Cr2O8ScY (space group I-4m2, #119); r²SCAN; net magnetic moment: 0.17 μB per atom
Hf2Si2Ti (space group P4/mbm, #127), neutral Ti antisite on the Hf site (TiHf), 30-atom supercell, elemental reference states; SCAN (remark: doubtful: it includes the strain energy of another functional's geometry); formation energy: 0.24 eV
C2GeHf4Si (11-20) (space group P-6m2, #187), 4.9 Å thick; HSE03 (remark: doubtful: it includes the strain energy of another functional's geometry); surface energy: 2.37 J/m²
I2S2Ti (space group C2/m, #12), atomically thin sheet, 1 ML; HSE06+D3; calculated smallest direct gap: 1.875 eV
Rh2O3(II)-type ferric oxide (space group Pbcn, #60); r²SCAN; net magnetic moment: 2.00 μB per atom [experimental value: Fe2O3 (γ (maghemite)): saturation moment per atom 0.478 μB (0 K)]
Ca2NF (space group Fd-3m), (001) surface, 12.3 Å film; HSE; mean distance to the nearest neighbour: 2.397 Å; distance between the film's outermost nuclei: 10.01 Å; shortest distance between two atoms: 2.317 Å
epsilon-InSe (space group P-6m2); HSE; calculated widest gap near the Fermi level: 1.165 eV; calculated gap between filled and empty levels: 1.165 eV [experimental value: band gap 1.31 eV (4 K, near-band-edge photoluminescence peak)]
Al5In2GaSb4As4 (space group P1); HISS+SOC; mean electron effective mass: 0.30 electron masses
Pt2S8SnZr (space group P-3m1, #164), neutral Sn antisite on the S site (SnS) (site 2 of 4), supercell of 36 atoms; HSE06+D3(BJ); net spin moment of the cell: 0.000 μB; largest spin moment on one atom: 0.000 μB
NbSe5Te3W3 (space group P3m1, #156); v2-sregTM; density of states within about 0.4 eV of the Fermi level: 0.260 states/eV per atom
N3Sc2Zr (001) (space group Immm, #71), 14.3 Å thick; MS-B86bl (remark: doubtful: it includes the strain energy of another functional's geometry); surface energy: 2.58 J/m²
Ba5La3S8 (space group R-3m, #166), Se at the S position (SeS) (next to 4 Ba and 2 La), sublattice concentration 1/16; BLYP; density of states within about 0.4 eV of the Fermi level: 0.369 states/eV per atom